Simulation summary

Task: estimate the Tersoff (force field) result for SiO2 (space group C2) (-0.8% biaxial strain in the (010) plane) (remark: without LO-TO splitting).
Answer: highest optical phonon frequency at Γ 1248 cm⁻¹
In the lab, unstrained SiO2 (P42/mnm) shows a highest zone-centre phonon of 966.2 cm⁻¹ (Raman).

Task: estimate the DFT (r2SCAN) result for orthorhombic Cd2HgMgS4 (space group Pmm2, no. 25) (remark: without LO-TO splitting).
Answer: highest optical phonon frequency at Γ 342 cm⁻¹

Q: What does hybrid DFT (HSE06) give for AuRhIn2 (space group P4/mmm) (remark: without LO-TO splitting)?
A: The highest optical phonon frequency at Γ is 167 cm⁻¹.

Task: estimate the DFT (PBEsol) result for monoclinic Ag2CaSiSSe3 (space group Cm, no. 8) (remark: without LO-TO splitting).
Answer: highest optical phonon frequency at Γ 484 cm⁻¹

Task: estimate the PET-OMat-S (machine-learned potential) result for Zr5Mo (space group C2/m) (+1.2% biaxial strain in the (001) plane) (remark: without LO-TO splitting).
Answer: highest optical phonon frequency at Γ 179 cm⁻¹

Task: estimate the DFT (PBEsol) result for In6AlP4As3 (space group R3m) (remark: without LO-TO splitting).
Answer: highest optical phonon frequency at Γ 360 cm⁻¹

Q: What does optB88-vdW give for rhombohedral Pb3HgSe3Te (space group R3m, no. 160) (remark: without LO-TO splitting)?
A: The highest optical phonon frequency at Γ is 133 cm⁻¹.

Task: estimate the DFT (PBEsol) result for cubic ZrMoZn4 (space group F-43m, no. 216) (remark: without LO-TO splitting).
Answer: highest optical phonon frequency at Γ 329 cm⁻¹

Task: estimate the DFT (PBEsol) result for tetragonal CuPO2 (space group I-42d, no. 122) (lattice parameters set to CuBO2 values) (remark: without LO-TO splitting).
Answer: highest optical phonon frequency at Γ 672 cm⁻¹

Task: estimate the Stillinger-Weber (force field) result for monoclinic ZnHg4SSeTe3 (space group Cm, no. 8) (remark: without LO-TO splitting).
Answer: highest optical phonon frequency at Γ 395 cm⁻¹

Q: What does DFT (PBEsol) give for Al5N3P2 (space group R-3m) (remark: without LO-TO splitting)?
A: The highest optical phonon frequency at Γ is 678 cm⁻¹.

Task: estimate the DFT (r2SCAN) result for NiAs-type ScTe (space group P6_3/mmc, no. 194) (remark: without LO-TO splitting).
Answer: highest optical phonon frequency at Γ 212 cm⁻¹

Task: estimate the DFT-LDA result for cubic Sr3InO (space group Pm-3m, no. 221) (remark: without LO-TO splitting).
Answer: highest optical phonon frequency at Γ 240 cm⁻¹

Q: What does HSEsol give for tetragonal Sc2HfGa (space group P4/mmm, no. 123) (remark: without LO-TO splitting)?
A: The highest optical phonon frequency at Γ is 212 cm⁻¹.

Task: estimate the DFT (PBEsol) result for rhombohedral Y6SbO12 (space group R-3, no. 148) (remark: without LO-TO splitting).
Answer: highest optical phonon frequency at Γ 664 cm⁻¹

Q: What does DFT (r2SCAN) give for rhombohedral Au3VSSe3 (space group R3m, no. 160) (lattice parameters set to Ag3VSSe3 values) (remark: without LO-TO splitting)?
A: The highest optical phonon frequency at Γ is 369 cm⁻¹.

Task: estimate the DFT (PBEsol) result for cubic SrBr2 (space group Fm-3m, no. 225) (lattice parameters set to BaBr2 values) (remark: without LO-TO splitting).
Answer: highest optical phonon frequency at Γ 92 cm⁻¹

Task: estimate the DFT (r2SCAN) result for trigonal SnSi5C6 (space group P3m1, no. 156) (-1.6% equibiaxial strain in (0001)) (remark: without LO-TO splitting).
Answer: highest optical phonon frequency at Γ 960 cm⁻¹

Q: What does DFT-LDA give for trigonal HgAlSI (space group P3m1, no. 156) (remark: without LO-TO splitting)?
A: The highest optical phonon frequency at Γ is 445 cm⁻¹.

Task: estimate the PET-OMAD-S (machine-learned potential) result for cubic Hf3ZrCN3 (space group Pm-3m, no. 221) (remark: without LO-TO splitting).
Answer: highest optical phonon frequency at Γ 573 cm⁻¹

Q: What does DFT (r2SCAN) give for monoclinic SrZn2F6 (space group C2/m, no. 12) (+1.2% equibiaxial strain in (001)) (remark: without LO-TO splitting)?
A: The highest optical phonon frequency at Γ is 468 cm⁻¹.

Task: estimate the DFT (r2SCAN) result for tetragonal LaPdZnSi2 (space group I-4m2, no. 119) (lattice parameters set to LaPdZnGe2 values) (remark: without LO-TO splitting).
Answer: highest optical phonon frequency at Γ 329 cm⁻¹

Task: estimate the rigid-ion Morse (force field) result for monoclinic MgSnO3 (space group P2_1/m, no. 11) (ε = -2.4% along [010], all other strain components zero) (remark: without LO-TO splitting).
Answer: highest optical phonon frequency at Γ 797 cm⁻¹

Task: estimate the r²SCAN+D3(BJ) result for Te2Se (space group R3m) (remark: without LO-TO splitting).
Answer: highest optical phonon frequency at Γ 204 cm⁻¹

Task: estimate the SevenNet-l3i5 (machine-learned potential) result for Na3PS3 (space group R3m) (remark: without LO-TO splitting).
Answer: highest optical phonon frequency at Γ 394 cm⁻¹

Task: estimate the DFT (r2SCAN) result for Al2B5N6P (space group R3m) (+3% biaxial strain in the (0001) plane, other dimensions held) (remark: without LO-TO splitting).
Answer: highest optical phonon frequency at Γ 1179 cm⁻¹

Task: estimate the PET-MAD-S 1.6 (machine-learned potential) result for tetragonal Hg2SnGeP4 (space group I-4, no. 82) (remark: without LO-TO splitting).
Answer: highest optical phonon frequency at Γ 350 cm⁻¹

Q: What does hybrid DFT (HSE06) give for monoclinic Y5InN6 (space group P2/m, no. 10) (remark: without LO-TO splitting)?
A: The highest optical phonon frequency at Γ is 592 cm⁻¹.

Q: What does DFT (r2SCAN) give for orthorhombic In3GaP3As (space group Amm2, no. 38) (+3% equibiaxial strain in (001)) (remark: without LO-TO splitting)?
A: The highest optical phonon frequency at Γ is 324 cm⁻¹.

Task: estimate the MACE-MPA-0 (machine-learned potential) result for triclinic WRu2 (space group P-1, no. 2) (remark: doubtful; without LO-TO splitting).
Answer: highest optical phonon frequency at Γ 188 cm⁻¹

Task: estimate the DFT (PBEsol) result for rhombohedral CaCd2Zn2Te5 (space group R3m, no. 160) (-0.75% [0001] uniaxial strain) (remark: without LO-TO splitting).
Answer: highest optical phonon frequency at Γ 231 cm⁻¹

Task: estimate the r²SCAN+D3(BJ) result for tetragonal K2MgGeO4 (space group I-4, no. 82) (remark: without LO-TO splitting).
Answer: highest optical phonon frequency at Γ 797 cm⁻¹